| Compound | Space group | Case | experiment | Functional | Remark | Result |
|---|---|---|---|---|---|---|
| (10-10) Ag2 In3 surface | P-3m1, no. 164 | 8.1 Å film | - | vdW-DF-cx | - | WF 3.95 eV |
| BiCuSeO | P4/nmm | (100) surface, 3.9 Å film | - | HSE06 hybrid DFT | - | electron affinity (EA) 3.00 eV |
| cotunnite-type CaH2 | Pnma | - | a = 5.97, b = 3.602, c = 6.834 Å (150 K, diffraction, on the paper's own axes), density = 1.9 g/cm³ (298 K) | r2SCAN meta-GGA | - | unit-cell edge length a 5.895 Å; unit-cell parameter b 3.559 Å; c-axis length 6.772 Å; mass density 1.968 g/cc; average nearest-neighbor distance 2.290 Å; minimum distance between any two atoms 2.241 Å |
| (100) Al1 Ga4 P5 surface | Imm2, no. 44 | 5.8 Å film | - | PBE0@PBE | - | calculated Eg (direct) 2.075 eV |
| Ag1 Cu2 Sn1 | Pmn2_1, no. 31 | - | - | DFT (PBEsol) | - | mean atomic volume 15.3 Å³ per atom |
| Ga2 In2 S1 Se3 | P3m1, no. 156 | arsenic-on-sulfur substitution (As_S), 1 in 4 | - | r2SCAN meta-GGA | doubtful: the moment doesn't fit the electron count, so bands are partly filled on this k-mesh | total magnetization of the cell 0.556 μ_B; largest local magnetic moment (spin contribution) 0.069 μ_B |
| Fe1 Ni4 | I4/m, no. 87 | neutral iron-on-nickel antisite (Fe_Ni), 30-atom cell, Fe-rich | - | SevenNet-0 (machine-learned potential) | - | defect formation enthalpy ΔHf -0.08 eV |
| (010) Ge2 Hf1 Ti1 surface | Amm2, no. 38 | 7.7 Å film | - | DFT-LDA | doubtful: it includes the strain energy of another functional's geometry | surface energy per unit area 2.04 J m-2 |
| Nb3Ga2 | P4/mbm | neutral Nb vacancy (4-fold site), 30-atom cell | - | r2SCAN meta-GGA | - | density of states N(E) averaged over approximately EF ± 0.4 eV 0.485 states/eV per atom |
| As1 Ba1 Li2 Mg1 O8 P1 | P3, no. 143 | - | - | DFT (PBEsol) | - | mean atomic volume 11.6 Å³ per atom |
| Al6 Ca4 O13 | I-43m, no. 217 | - | - | DFT-LDA | - | calculated largest eigenvalue gap in the neighborhood of the Fermi level 3.682 eV; calculated energy separation between the highest filled and lowest empty states 3.682 eV |
| 1T-HfS2 | - | 2D form, 2 layers | - | GLLB-SC | - | hole effective mass mh* harmonically averaged over directions 0.303 mₑ |
| Sb2 Se2 Te1 | - | silicon-on-antimony substitution (Si_Sb) (next to 6 Se) in a sheet, under -1.6% of biaxial strain in its plane, 25% Si | - | DFT-LDA | - | vertical height h between the lowest and highest atoms 6.759 Å; mean dopant–neighbour distance over the 6 closest atoms 2.658 Å; ΔA_atom/A_atom 0.000 % |
| (100) B2 C1 Lu1 Ni2 surface | I4/mmm, no. 139 | 6.9 Å film | - | DFT (PBE) | doubtful: it includes the strain energy of another functional's geometry | surface energy per unit area 2.29 J m-2 |
| (100) O4 Sc1 Ta1 surface | Cmmm, no. 65 | 13.4 Å film | - | DFT (PBE) | - | electron affinity (EA) 5.76 eV |
| Ge1 O8 Sn3 | Pmmm, no. 47 | neutral fluorine interstitial defect (F_i), 24-atom cell | - | PW91 | - | total magnetization of the cell 1 μ_B; largest local magnetic moment (spin contribution) 0.422 μ_B |
| Ba1 P1 Pt1 | P2_13, no. 198 | neutral carbon interstitial defect (C_i), 24-atom cell, from the pure elements | - | DFT (PBEsol) | doubtful: it includes the strain energy of another functional's geometry | defect formation enthalpy ΔHf 2.61 eV |
| Ga1 In1 S1 Se1 | R3m, no. 160 | 2D form, 2 layers | - | PBE+D3(BJ) | - | ionisation energy 5.84 eV |
| MgHgSe2 | R3m | (11-20) surface, 10.7 Å film | - | r²SCAN+D3(BJ) | - | electron affinity (EA) 4.44 eV |
| corundum-type Ti2O3 | R-3c | - | band gap = 0.2 eV (corundum, optical conductivity) | RPBE+U | - | calculated energy gap 0.00 eV |
| (100) η2-AlCu surface | - | 10.9 Å film | - | revPBE | doubtful: it includes the strain energy of another functional's geometry | surface energy per unit area 1.37 J m-2 |
| Al1 As3 Ga1 In2 Sb1 | Pm, no. 6 | neutral antimony vacancy (V_Sb), 32-atom cell, from the pure elements | - | r2SCAN meta-GGA | - | defect formation enthalpy ΔHf 1.96 eV |
| Cr1 N4 Ti3 | P4/mmm, no. 123 | boron-on-nitrogen substitution (B_N) (next to 6 Ti), 1 in 16 | - | r2SCAN meta-GGA | - | density of states N(E) averaged over approximately EF ± 0.4 eV 0.353 states/eV per atom; spin polarization P close to the Fermi level 3.22 %; total magnetization of the cell 10.74 μ_B; largest local magnetic moment (spin contribution) 2.714 μ_B |
| Ag2 K1 Na1 Se2 | Cm, no. 8 | - | - | PBE+D3 | - | electron effective mass m* 0.20 mₑ |